NbPt6Ga in Fm-3m / isotropic Eliashberg theory in r2SCAN / isotropic Eliashberg Tc (r2SCAN): 0.0 K
Sb2Se2S in Pnma / HSE06+D3 / theoretical band gap: 1.49 eV; vs measured: Sb2Se2S (alloy, Pnma): band gap = 1.25 eV (nanostructure, optical absorption)
NbSi in Cmcm / r2SCAN meta-GGA / formation enthalpy: -0.61 eV per atom
(100) HfSnO4 surface in Cmmm / r2SCAN meta-GGA / ionization energy: 7.65 eV
Mg4Pt2GaGe in P-4m2 / r2SCAN meta-GGA / density ρ: 8.00 g/cm3 / ΔE vs. competing phases: 178 meV atom⁻¹ / cohesive energy (E_coh): 3.61 eV per atom / total density of states (TDOS) at EF: 0.18 per eV per atom
wurtzite gallium arsenide in P63mc / G0W0@r2SCAN (with r2SCAN's spin-orbit coupling added) / theoretical lowest direct G₀W₀ quasiparticle gap including SOC: 1.35 eV / theoretical offset of the smallest direct gap above the band gap in G0W0 with SOC: 0.00 eV
(110) chalcopyrite ZnGeSb2 surface in I-42d / r2SCAN+rVV10 / surface energy σ: 0.71 J/m^2
filled beta-Mn-type Mo3Pt2N / r2SCAN meta-GGA / second-largest principal plasma energy ħω_p as a fraction of the largest: 1 / flat-surface absorptance averaged over the solar spectrum: 34 % / daylight transmittance at a film thickness of 200 nm: 0.00 % / localised surface plasmon Q factor (−ε1/ε2) for 555 nm light: 0.07 / optical reflectance for 555 nm light: 65 % / difference in reflectivity between polarization directions at a wavelength of 555 nm: 0 points
Sc2Zn3Ga3 in Pmmm / isotropic Eliashberg theory in r2SCAN / isotropic Eliashberg Tc (r2SCAN): 0.1 K
Hg2CdTe2Se in Imm2, (130) surface / r2SCAN meta-GGA / surface energy σ: 0.20 J/m^2
HfZrN2 in R-3m, spin-orbit: if heavy / Eliashberg theory (on r2SCAN's linear response, with PBEsol's spin-orbit correction) / isotropic Eliashberg Tc: 12.7 K / anisotropic Eliashberg Tc (r2SCAN, with any spin-orbit correction): 13.5 K / EPC constant λ: 0.87 / α²F-weighted log-average phonon energy from r2SCAN, including any correction for SOC: 25.8 meV / Sommerfeld coefficient γ (r2SCAN, SOC-corrected where applicable): 5.48 mJ/(mol K²) / London magnetic penetration depth of the defect-free crystal (r2SCAN plus any SOC correction): 35 nm
La4Zn2O in I4/mmm / r2SCAN meta-GGA / width of the hyperbolic energy window: 0.00 eV / C*: 6 / color coordinate L*: 82 / a* (CIE 1976 L*a*b*): -5 / CIELAB yellow-blue coordinate b*: 3 / lowest of the three principal plasma energies: 2.41 eV
4H-SnS2 in P63mc / r2SCAN+rVV10 / κph,a (300 K, r2SCAN BTE): 15.90 W m⁻¹ K⁻¹ / b-axis lattice thermal conductivity at 300 K from the Boltzmann transport equation with r2SCAN: 15.90 W m⁻¹ K⁻¹ / lattice thermal conductivity along [001] at 300 K obtained by solving the BTE with r2SCAN force constants: 1.85 W m⁻¹ K⁻¹ / phonon mean free path at 50% cumulative lattice thermal conductivity at 300 K (BTE, r2SCAN): 60.6 nm / direction-averaged phonon thermal conductivity of the isotopically pure crystal at 300 K from the Boltzmann transport equation with r2SCAN: 11.44 W m⁻¹ K⁻¹ / r2SCAN BTE 4ph share of heat-carrying phonon scattering at T = 300 K: 4.4 %; vs measured: SnS2 (P-3m1): thermal conductivity = 3.45 W/(m K) (nanostructure, 16 nm, in the basal plane, 295 K, microfabricated thermoelectric measurement platform)
TiGeO4 in I41md / HSE06 hybrid DFT / formation enthalpy: -2.40 eV per atom
LuNi4P2 in P42/mnm / r2SCAN meta-GGA / magnetization M: 0.00 Bohr magnetons per atom
Ti3NbC4 in Cmmm, (010) surface / r2SCAN meta-GGA / surface energy σ: 1.68 J/m^2
Zn2TiO4 in P4322 / r2SCAN meta-GGA / magnetization M: 0.00 Bohr magnetons per atom
CF-type monocalcium aluminate / r2SCAN meta-GGA / K0: 205 GPa
BaCu2O4 in Cmmm / r2SCAN+U / formation enthalpy: -1.43 eV per atom
SrGa2Te4 in I-4 / r2SCAN meta-GGA / largest principal value of the r2SCAN BTE lattice thermal conductivity tensor at 300 K: 0.88 W m⁻¹ K⁻¹
MgGa2SnN4 in Pmn21 / DD-r2SCANH with spin-orbit coupling / smallest vertical gap relative to the band gap Eg, both from DD-r2SCANH: 0.00 eV
Rh2Sn in Pnma / vdW-DF3-opt2 / formation enthalpy: -0.34 eV per atom
vanadium dioxide(M1) / r2SCAN meta-GGA / mean atomic volume: 9.7 Å³ per atom; vs measured: volume = 9.84 Å³/atom (diffraction)
potassium aurate in Pmmm / r2SCAN+rVV10 / formation enthalpy: -0.94 eV per atom